Calculated properties

PBE+D3(BJ) run on InSbSeTe₂ (No. 160), -4.5% biaxial strain in the (0001) plane, other dimensions held finished: E_strained − E_unstrained = 41.75 meV/atom, ⟨σ∥⟩ (tension positive) = -5.554 GPa
PBE run on indium gallium aluminum phosphide (In₂GaAlP₄) (No. 156) finished: calculated minimum direct band gap = 0.675 eV
PBEsol run on gallium aluminum phosphide (Ga₅AlP₆) (No. 156) finished: calculated minimum direct band gap = 1.639 eV
r2SCAN+rVV10 run on silver gold iodide (Ag₃AuI₄) (No. 156), -1.5% biaxial strain in the (0001) plane, other dimensions held finished: calculated minimum direct band gap = 1.234 eV
SCAN run on scandium indium nitride (Sc₅In₂N₇) (No. 12), -2.25% biaxial strain in the (001) plane (remark: doubtful) finished: orientationally averaged effective hole mass (harmonic average) = 0.513 m₀
PBE run on MgSc2Si2O8 (P-3c1) finished: ΔHf = -3.00 eV atom⁻¹
MACE-MPA-0 (machine-learned potential) run on CuOSSc (No. 25) finished: shear modulus (VRH average) = 46.48 GPa, VRH Young's modulus = 119.5 GPa, ν (Hill average) = 0.286, polycrystalline longitudinal sound velocity = 5.929 km s⁻¹, polycrystalline shear wave velocity = 3.247 km s⁻¹, Debye temperature derived from elastic moduli = 439.6 K
MACE-MPA-0 (machine-learned potential) run on AsGaIn₂N₂ (No. 44) finished: shear modulus (VRH average) = 33.30 GPa, VRH Young's modulus = 89.02 GPa, ν (Hill average) = 0.337, empirical-model Hv = 5.028 GPa, polycrystalline longitudinal sound velocity = 4.676 km s⁻¹, polycrystalline shear wave velocity = 2.320 km s⁻¹
r2SCAN+rVV10 run on h-BN (P63/mmc) finished: average volume per atom = 8.8 Å3/atom; vs measured: volume = 9.04 Å³/atom (diffraction)
PBE run on strontium barium ruthenium oxide (SrBaRu₂O₆) (No. 225), -4.5% biaxial strain in the (001) plane (remark: doubtful) finished: largest atomic spin magnetic moment = 0.000 Bohr magnetons
LDA run on monoclinic Cu₂S₃Sn, -0.8% uniaxial strain along [010] finished: lattice parameter a = 6.549 angstrom, unit cell dimension b = 11.21 angstrom, unit-cell edge length c = 6.571 angstrom, crystal density = 5.012 g/cm³, mean nearest-neighbour distance = 2.267 angstrom, distance from tin to the closest atom in its first coordination shell = 2.399 angstrom; vs measured: Cu2S3Sn (Cc): a = 6.65, b = 11.53, c = 6.66 Å (powder, on the paper's own axes); unstrained Cu2S3Sn (monoclinic, Cc): density = 4.708 g/cm³ (X-ray density)
LDA run on AsBrSn₂ (No. 38), -3% uniaxial strain along [100] finished: average volume per atom = 25.7 Å3/atom
PET-OMAD-S (machine-learned potential) run on Al₄As₃In₃Sb₄ (No. 160) finished: elastic constant C44 = 21.43 GPa
r²SCAN run on barium titanium tin oxide (BaTi₂SnO₆) (No. 123), on the lattice of SrTi2SnO6 (remark: doubtful) finished: orientationally averaged effective hole mass (harmonic average) = 1.340 m₀
PBEsol run on HfVSiGe (Pmm2), at 10 GPa finished: lattice parameter a = 3.523 angstrom, unit-cell edge length c = 4.634 angstrom, crystal density = 9.292 g/cm³, mean nearest-neighbour distance = 2.510 angstrom, Hf-site bond length averaged over the 12 nearest neighbours = 2.818 angstrom
revPBE run on B1 OZn finished: calculated minimum direct band gap = 2.197 eV; vs measured: OZn (P63mc): band gap = 3.4 eV
SevenNet-0 (machine-learned potential) run on Sc-Mo-Cr compound ScMo₂Cr (No. 10) finished: ΔHf = 0.09 eV atom⁻¹
PBE run on AsCa₄NaO₃ (No. 187) finished: average volume per atom = 23.8 Å3/atom
LDA run on GeO₈Si₃ (No. 47), at 10 GPa finished: average volume per atom = 7.9 Å3/atom
PBE0@PBE run on BeMg₂S₂Se (No. 156) finished: calculated VBM–CBM gap = 4.17 eV
HSE06 run on scheelite-type KTcO4 (I41/a), at 9 GPa finished: calculated VBM–CBM gap = 4.48 eV
PET-OMAD-S (machine-learned potential) run on silver lead tin telluride (Ag₂PbSnTe₄) (No. 82) finished: ΔHf = -0.05 eV atom⁻¹
GFN1-xTB (tight binding) run on 2H-Se₂W, +0.75% biaxial strain in the (0001) plane finished: orientationally averaged effective hole mass (harmonic average) = 0.725 m₀, E_strained − E_unstrained = 1.338 meV/atom, ⟨σ∥⟩ (tension positive) = 1.475 GPa; vs measured: Se2W (1H monolayer, P63/mmc): hole mass = 0.4 m_e (monolayer, doped, scanning SET compressibility)
GFN1-xTB (tight binding) run on zinc-blende AlAs, +4.5% shear strain between [001] and [110] finished: E_strained − E_unstrained = 5.192 meV/atom, shear stress τ = 1.710 GPa